Simulation summary

With rev-vdW-DF2, we obtain for a two-dimensional structure of SnHf2S6 (space group C2/m) (2-layer) a conduction-band effective mass of 0.47 m_0.

Calculations on a Ti atom occupying a Sn lattice site (site 2 of 3) in SnGe (space group P3m1) (1 out of 12) with optB88-vdW yield an average DOS within approximately ±0.4 eV of the Fermi level of 0.248 states/eV per atom.

Calculations on TiNi3-type ThPd3 (space group P63/mmc) with MACE-MPA-0 (machine-learned potential) yield an incompressibility of 146 GPa.

With SevenNet-l3i5 (machine-learned potential), we obtain for Zr7Ba2O16 (space group R-3) an E_f of -3.28 eV/atom.

Calculations on Cd2SeTe (space group P3m1) with r2SCAN+D3(BJ) yield a computed band gap Eg of 0.75 eV.

With PBE0@PBE, we obtain for Bi2Ca4O (space group I4/mmm) a computed band gap Eg of 2.26 eV.

With PET-OMat-S+D3(BJ) (machine-learned potential), we obtain for a two-dimensional structure of MoWS4 (space group Pmmn) (thickness 1 layer) a cleaving energy of 0.50 J m-2.

Calculations on the (010) Te2GeO6 surface (space group P2_1/c) (t_film = 10.3 Å) with PBEsol yield a mean NN distance of 1.892 Å, a slab thickness between the outermost nuclei of 9.148 Å and a minimum interatomic distance of 1.804 Å.

With r²SCAN, we obtain for the (010) VWNb2O8 surface (space group Cmm2) (t_film = 6.8 Å) (remark: not the ground state) a work function φ of 4.96 eV.

With HSE06@PBE, we obtain for a neutral S vacancy defect (site 2 of 3) in Mo2S3Se (space group Pmm2) (24-atom supercell) a computed largest gap near EF of 0.751 eV and a computed energy separation between the highest filled and lowest empty states of 0.751 eV. Experimentally, Mo2S3Se (alloy, P63/mmc) has an optical gap of 1.79 eV (1 layer, photoluminescence).

Calculations on a neutral Se vacancy defect (site 1 of 2) in Hf2SSe2Te (space group Pm) (24-atom supercell) with r²SCAN yield an average DOS within approximately ±0.4 eV of the Fermi level of 0.321 states/eV per atom.

Calculations on SnCdNa2S4 (space group I-42m) with PBEsol yield a V/N of 21.7 Å3/atom.

With PBEsol, we obtain for alpha-CTa2 (space group P-3m1) an average DOS within approximately ±0.2 eV of the Fermi level of 0.233 states/eV per atom and an average electron speed at the Fermi level of 4.379 10⁵ m/s.

Calculations on the (100) surface of monoclinic CoGe (space group C2/m) (5.8 Å film) with PBE yield a work function φ of 4.42 eV.

With MACE-MPA-0 (machine-learned potential), we obtain for the (110) TiHfGe2Si2 surface (space group F222) (t_film = 6.5 Å) a specific surface energy of 1.51 J m-2.

Calculations on the (10-10) NbC surface (space group P6_3/mmc) (t_film = 8.1 Å) with PBE yield a work function φ of 3.54 eV. Measurements on NbC (Fm-3m) find a work function of 4.1 eV.

Calculations on SnGeSi6O16 (space group C2) with PBEsol (remark: doubtful) yield a harmonic average of the effective mass of holes over crystal directions of 3.284 m_0.

With r²SCAN, we obtain for a neutral S vacancy defect (site 3 of 4) in Mg8S4Se3Te (space group P3m1) (48-atom supercell) a mean radial displacement of the defect's first coordination shell (positive outward) of -0.172 Å and a largest atomic shift in the host crystal of 0.331 Å.

With LDA, we obtain for Cd3SeTe2 (space group Imm2) (remark: doubtful: it includes the strain energy of another functional's geometry) an E_f of -0.41 eV/atom.

Calculations on the (10-10) Hf3Sb2S3 surface (space group P-62m) (t_film = 18.8 Å) with LDA (remark: doubtful: it includes the strain energy of another functional's geometry) yield a specific surface energy of 1.43 J m-2.

With r²SCAN, we obtain for the (100) Ni4Pt3 surface (space group C2/m) (t_film = 5.3 Å) a work function φ of 5.05 eV.

With revTPSS, we obtain for P substituting for C in TiMo3C2N2 (space group P-3m1) (25% P) an average DOS within approximately ±0.4 eV of the Fermi level of 0.360 states/eV per atom.

Calculations on zinc-blende HgTe with PBEsol yield a unit-cell parameter a of 6.507 Å, a mass per unit volume of 7.912 g/cm3, a mean NN distance of 2.818 Å and a minimum interatomic distance of 2.818 Å. When it is measured, a = 6.453 Å (zincblende, 300 K) and the density is 8.09 g/cm³ (cubic).

Calculations on NbAs (space group I41md) with PBE (remark: doubtful: it includes the strain energy of another functional's geometry) yield an E_f of -0.66 eV/atom.